Simulation summary

| formula | symmetry | case | method | remark | result | measured |
|---|---|---|---|---|---|---|
| Pd7Ge | Fm-3m | - | PBEsol | - | formation enthalpy -0.22 eV atom⁻¹ | - |
| Ni₂SnSb | P6̄m2 | +2.25% biaxial strain in the (11-20) plane, other dimensions held | r²SCAN | - | optical reflectance for 589 nm light 53.24 %; real part of the complex refractive index at 589 nm 2.547; extinction coefficient k at 589 nm 3.034; real part of the complex refractive index at 193 nm 1.112; extinction coefficient k at 193 nm 2.056 | - |
| rock-salt YN | Fm-3m | -1% biaxial strain in the (111) plane | WC | - | V/N 14.1 Å³ per atom | unstrained YN (Fm-3m): volume = 14.65 Å³/atom (diffraction) |
| chalcopyrite MgSiAs₂ | - | +1.5% shear strain between [100] and [001] | r²SCAN | - | median energy of optical excitations 4.534 eV; E_strained − E_unstrained 0.787 meV atom⁻¹; shear stress component 0.720 GPa | - |
| CuAg₃Hg₂Si₂S₈ | P1 | - | HSE06 | - | theoretical minimum direct band gap 1.681 eV | - |
| ScNiGa | P-62m | -3% uniaxial strain along [1-100] | vdW-DF2 | doubtful | near-Fermi-level density of states (DOS, window half-width ≈ 0.2 eV) 0.718 states/eV per atom | - |
| TaNbCo₃Cu | R3m | - | HSE06 | - | theoretical bandgap 0.00 eV | - |
| Pb₂ZnWO₆ | Fm3̄m | - | AM05 | doubtful | direction-averaged hole mass m_h (harmonic mean) 0.724 m_e | - |